First-principles data

At the WC level, Ge6SiC5 (Cm) shows an average DOS within approximately ±0.4 eV of the Fermi level of 0.200 states/eV per atom.

According to DFT-r2SCAN, monoclinic Br3 Hf2 I3 (Pm) (remark: doubtful: it includes the strain energy of another functional's geometry) has a heat of formation of -1.42 eV atom⁻¹.

At the PET-MAD-S 1.6 (machine-learned potential) level, trigonal C1 Nb1 Ta1 (P3m1) (biaxial ε$_∥$ = +0.75%, (0001) plane) shows an E(ε) − E(0) of 2.041 meV/atom and an average in-plane stress (σ$_{xx}$ + σ$_{yy}$)/2 (tensile > 0) of 3.088 GPa.

At the DFT-PBE level, PtPdBr8 (Imm2) shows an atomic volume of 28.6 Å^3/atom.

According to DFT-PBEsol, monoclinic Pd1 Pt1 Se2 Te2 (P2/m) (in the PdNiTe$_2$Se$_2$ lattice) has an average DOS within approximately ±0.2 eV of the Fermi level of 0.420 states/eV per atom.

At the PET-OMat-S (machine-learned potential) level, monoclinic Ga2 Ni3 Sb2 (C2/m) (under uniaxial strain of +3% in the [100] direction) shows an atomic volume of 17.3 Å^3/atom.

According to LAK, rhombohedral Mn2 O6 Ti1 Zr1 (R3) (biaxial ε$_∥$ = +0.75%, (0001) plane) has a maximum local spin moment of 4.437 μ_B.

At the rev-vdW-DF2 level, GeTe (F-43m) shows an energy relative to the rock-salt phase of 305.5 meV/atom.

According to DFT-PBE, trigonal Br1 I2 Na3 (P$\bar{3}$m1) (biaxial ε$_∥$ = +1%, (0001) plane) has a strain component in the direction normal to (0001) of -0.865 %.

At the DFT-r2SCAN level, Mg3CdGe2Si2N8 (P1) shows a conduction-band effective mass of 0.30 mₑ.

At the CHGNet 0.3.0 (machine-learned potential) level, B2 FeAl (pressure: 5 GPa) shows an atomic volume of 11.4 Å^3/atom. In experiments on FeAl (Pm-3m) at ambient pressure, the volume is 12.32 Å³/atom (diffraction).

At the PBE+U level, Mn2CuTa2O8 (P-1) shows an atomic volume of 12.7 Å^3/atom.